Calculations on a sheet of α-GeSe [Pnma] (3 layers) with DFT-LDA yield a VBM depth below vacuum of 4.5 eV. Experimentally, GeSe (orthorhombic (GeS-type, Pnma)) has an ionisation energy of 5.47 eV (photoemission).

With RPBE, we obtain for Mg3CdO4 [#215] a ΔHf of -2.2 eV per atom.

With DFT (PBE), we obtain for the (110) surface plane of B2 IrAl (19.0 Å thick layer) an electronic density of states near the Fermi level (within about 0.2 eV) of 0.235 states/eV per atom.

With r2SCAN+D3(BJ), we obtain for a free-standing 2D crystal of TlGaSeTe [#160] (2-layer-thick film) (remark: doubtful) a VBM depth below vacuum of 4.2 eV.

With DFT-LDA, we obtain for the (010) surface of Cd2ZnSeTe2 [Imm2] (6.5 Å film) an average distance from each atom to its closest neighbor of 2.588 Å, a film thickness (nucleus to nucleus) of 4.911 Å and a minimum atomic pair distance r_min of 2.440 Å.

With DFT (PBEsol), we obtain for Ga7As3PSb3 [#1] (remark: doubtful: it includes the strain energy of another functional's geometry) a mixing enthalpy with respect to R3 Ga7As4Sb3 and R3 Ga7P4Sb3 of 0.151 meV/atom.

Calculations on the (11-20) surface plane of WC-type niobium mononitride [#187] (10.3 Å thick layer) with DFT-LDA yield a WF of 4.3 eV. Experiment gives NbN (phase not stated) a work function of 3.92 eV.

Calculations on the (100) surface of Ag2AlGaAs2I2 [C2] (12.3 Å film) with PBEsol+D3 yield a computed minimum direct band gap of 0.995 eV.

With r2SCAN+D3(BJ), we obtain for a free-standing 2D crystal of Sn2Pt2S7Se [#8] (2-layer-thick film) an effective mass of electrons of 0.78 m_e.

Calculations on InGa3N4 [#38] ((010) biaxial strain ε = -0.5% (a {110} plane of the underlying cubic structure)) with SCAN yield a computed largest Eg near the Fermi energy of 0.923 eV and a computed HOMO-LUMO gap of 0.923 eV. In experiments on InGa3N4 (alloy, P63mc), the band gap is 2.55 eV (film, 105 nm, 295 K, optical transmission).

Calculations on the (100) surface plane of InGaAlSb3 [#44] (4.4 Å thick layer) with PBE+D3 yield a VBM depth below vacuum of 4.8 eV.

With rev-vdW-DF2, we obtain for Nb substituting for W in WMoSeTe3 [P3m1] (1 in 4) a substitutional energy of -1.0 eV.